Simulation summary

| crystal | space group | system | functional | remark | cell volume per atom [Å3/atom] | experiment |
|---|---|---|---|---|---|---|
| AgCd | Pm-3m, no. 221 | - | PBEsol | - | 18 | volume = 18.46 Å³/atom (diffraction) |
| RbPbBi | P6₃mc, no. 186 | - | HSE06 | - | 43 | - |
| 1T-hafnium diselenide | P-3m1, no. 164 | - | r²SCAN+D3(BJ) | - | 25 | - |
| cobalt digermanide | Cmce, no. 64 | +1.5% biaxial strain in the (100) plane | MACE-MPA-0 (machine-learned potential) | - | 15 | - |
| RuNiCu | Imm2 | at 7.5 GPa | r2SCAN | - | 12 | - |
| PbIn₂SnO₆ | R-3, no. 148 | at 3 GPa | HSE06 | - | 15 | - |
| ilmenite-type zinc metatitanate | - | -0.5% uniaxial strain along [0001] | PBEsol | - | 10 | - |
| PbH₃BrClF | Pnma, no. 62 | at 2 GPa | r²SCAN+D3(BJ) | - | 17 | - |
| Mn₃CoGa₄ | P4/mmm, no. 123 | +2% biaxial strain in the (110) plane | PET-OMat-S (machine-learned potential) | - | 13 | - |
| BaCdTiSe₄ | P2₁/m, no. 11 | +1% biaxial strain in the (100) plane | MACE-MPA-0 (machine-learned potential) | doubtful: it relaxed to a cell whose proportions differ from the given one's by over 8% | 33 | - |
| SrPb₂Te₃ | P-3m1, no. 164 | - | PBEsol | - | 35 | - |
| LiNb₁₃O₃₃ | C2/m, no. 12 | - | PBEsol | - | 14 | - |
| silver aluminate | P6₃/mmc, no. 194 | - | MS-PBEl | - | 11 | volume = 11.09 Å³/atom (diffraction) |
| L21 Cu₂MnSn | - | spins parallel | TM | - | 14 | Cu2MnSn (Fm-3m): volume = 14.72 Å³/atom (diffraction) |
| La₂Sc₄Sb₂S | Cm, no. 8 | - | MACE-MPA-0 (machine-learned potential) | - | 26 | - |
| MnFeCo₆ | Pmmm, no. 47 | - | MEAM (force field) | - | 11 | - |